Simulation summary

compound  space group  system  method  remark  calculated band gap [eV]  experiment
HfZrSnSe6  P3m1  -  HSE06@PBE  -  0.96  -
Ga₂In₂P₃Sb  No. 38  -  HSE06  doubtful: the step to a band edge, which was taken from another method's bands, may not hold here  0.00  -
beta-Si3N4  P63/m  -  r2SCAN  -  4.99  Si3N4 (amorphous): band gap 5.0 eV (approximate value)
Hg₅S₃Se₂  No. 160  -  HSEsol  -  0.00  -
Al₃In₃P₄As₂  No. 8  -  PBEsol  -  1.34  -
NbTiN₂  No. 123  same cell size and shape as ZrNbN₂  PBE  -  0.00  -
AgCa  No. 63  -  PBE+D3  -  0.00  -
Hg₂SeTe  No. 156  -  r²SCANh  doubtful: the k-mesh, or the interpolation on it, may be too coarse  0.23  -
GeSi₅N₈  No. 6  -3% isotropic strain within the (001) plane  GFN1-xTB (tight binding)  -  4.01  -
Cd₂SeTe  No. 156  -1.5% isotropic strain within the (11-20) plane  HSE06@PBE  -  0.97  -
Gd2GeSi  Amm2  -1.6% biaxial strain in the (001) plane  PBEsol  -  0.00  -
GeSi₂O₆  No. 5  -  LDA  -  4.43  -
Pb₂Sn₂SeTe₃  No. 6  -  LDA  -  0.34  -
B1 ScS  -  -  r2SCAN  -  0.00  band gap 0 eV (a metal, no gap)
ZrTiSe2Te2  P2/m  -  PBE+D3(BJ)  -  0.00  -
SiSn  No. 156  -1.5% isotropic strain within the (0001) plane  HSE06  -  0.78  -
CrCaLiF₆  No. 163  -  HSE06  -  6.03  -
WTiHfN₃  No. 156  -  PBE+SOC  -  0.00  -
AlLiS₂  No. 156  -  HSE03  -  2.36  -
Zn₃CdMg₂O₆  No. 146  uniaxially strained by -1.2% along [0001]  HSE03  -  2.73  -
CdHgSSe  R3m  +0.8% uniaxial strain along [0001]  LDA  -  0.00  -
NiYC₂  No. 38  -  RPBE  -  0.00  -
rock-salt NbN  -  -  rVV10  -  0.00  band gap 0 eV (δ, cubic, a metal, no gap)
AlGaN₂  No. 156  -1% isotropic strain within the (0001) plane  GLLB-SC  -  4.18  -
NiPtGeSi  No. 11  uniaxially strained by +3% along [100]  PBE  -  0.00  -
PbSiS₄  No. 82  -  GW (G0W0 from PBE)  -  1.54  -
NbTaLi₂O₆  No. 146  +2.25% isotropic strain within the (11-20) plane  LDA  -  3.29  -
TaReSSe3  P3m1  -  LDA  -  0.00  -
beta-CuCl  -  uniaxially strained by -1.6% along [1-100]  revPBE  -  0.97  unstrained CuCl (F-43m): band gap 3.4 eV (0 K)
TiSnSr₂O₆  No. 123  -  HSEsol  -  3.25  -
PdIrSr₂O₆  No. 87  -  revTPSS  -  0.00  -
ZnPbSSe  No. 123  same cell size and shape as PbCdSSe  HSE06  -  0.00  -